{"compound": "cubic gallium phosphide", "method": "HSE06", "calculated E_gap [eV]": 2.3, "observed": "band gap 2.24 eV (300 K)"}
{"compound": "MgTe3Zn2", "space_group": "Cc, monoclinic", "method": "evGW0", "calculated E_gap [eV]": 3.1}
{"compound": "Dy3O3Sb", "space_group": "C2/m, monoclinic", "method": "HSE06", "remark": "4f levels left out", "calculated E_gap [eV]": 0.9}
{"compound": "Hf2N4Th", "space_group": "Cmcm, orthorhombic", "method": "HSE06 with spin-orbit coupling", "calculated E_gap [eV]": 0.4}
{"compound": "Au2InGaO4", "space_group": "P-3m1", "method": "HSE06", "calculated E_gap [eV]": 0.9}
{"compound": "cubic ZrO2", "space_group": "Fm-3m", "method": "G0W0 with spin-orbit coupling", "calculated E_gap [eV]": 5.3, "observed": "band gap 5.8 eV (cubic fluorite, indirect)"}
{"compound": "Na2S3Sn", "space_group": "Cmc2_1, orthorhombic", "method": "r2SCAN", "calculated E_gap [eV]": 2.5}
{"compound": "K2PtS2", "space_group": "Immm", "method": "HSE06", "calculated E_gap [eV]": 2.4}
{"compound": "Ba4O9Ta2", "space_group": "P321, trigonal", "method": "HSE06", "calculated E_gap [eV]": 5.7}
{"compound": "CLaO", "space_group": "C2/m, monoclinic", "method": "HSE06", "calculated E_gap [eV]": 4.4}
{"compound": "La4Ti5Si4O22", "space_group": "C2/m", "method": "HSE06", "calculated E_gap [eV]": 1.1}
{"compound": "ordered Sr0.5Ca1.5LaAsO6", "space_group": "P1, triclinic", "method": "r2SCANh", "calculated E_gap [eV]": 5.6}
{"compound": "CaO3Pt", "space_group": "Cmcm, orthorhombic", "method": "r2SCAN", "calculated E_gap [eV]": 1.7}
{"compound": "Ag2SnSe2S", "space_group": "Cmc21", "method": "HSE06", "calculated E_gap [eV]": 0.8}
{"compound": "F6NiRu", "space_group": "R-3, rhombohedral", "method": "HSE06", "calculated E_gap [eV]": 2.4}
{"compound": "Al2CN2Ti5", "space_group": "R-3m, rhombohedral", "method": "rev-vdW-DF2", "calculated E_gap [eV]": 0.0}
{"compound": "AlCdSbTe", "space_group": "R3m, rhombohedral", "method": "QSGW", "calculated E_gap [eV]": 2.1}
{"compound": "pyrochlore La2Hf2O7", "space_group": "Fd-3m", "method": "evGW0", "calculated E_gap [eV]": 6.9, "observed": "La2Hf2O7 (pyrochlore, Fd-3m): optical gap 5.55 eV (film, indirect, annealed at 950 C, transmittance Tauc plot)"}
{"compound": "MgNa2Tl", "space_group": "F-43m, cubic", "method": "r2SCAN", "calculated E_gap [eV]": 0.0}
{"compound": "AgAlSiTe4", "space_group": "I-4, tetragonal", "method": "HSE06", "calculated E_gap [eV]": 1.9}
{"compound": "SrZrSe3 (strontium zirconium selenide)", "space_group": "Pnma, orthorhombic", "method": "r2SCANh", "calculated E_gap [eV]": 1.0}
{"compound": "Mn4O8Sr", "space_group": "C2/m, monoclinic", "method": "HSE06", "calculated E_gap [eV]": 2.6}
{"compound": "Ruddlesden–Popper O10Sr4Ti3", "method": "HSE06", "calculated E_gap [eV]": 3.4, "observed": "O10Sr4Ti3 (I4/mmm): band gap 3.39 eV (film, 49.3 nm, in the basal plane, ellipsometry and reflectivity)"}
{"compound": "MgFeGaO4", "space_group": "Imma", "method": "HSE06", "calculated E_gap [eV]": 3.6}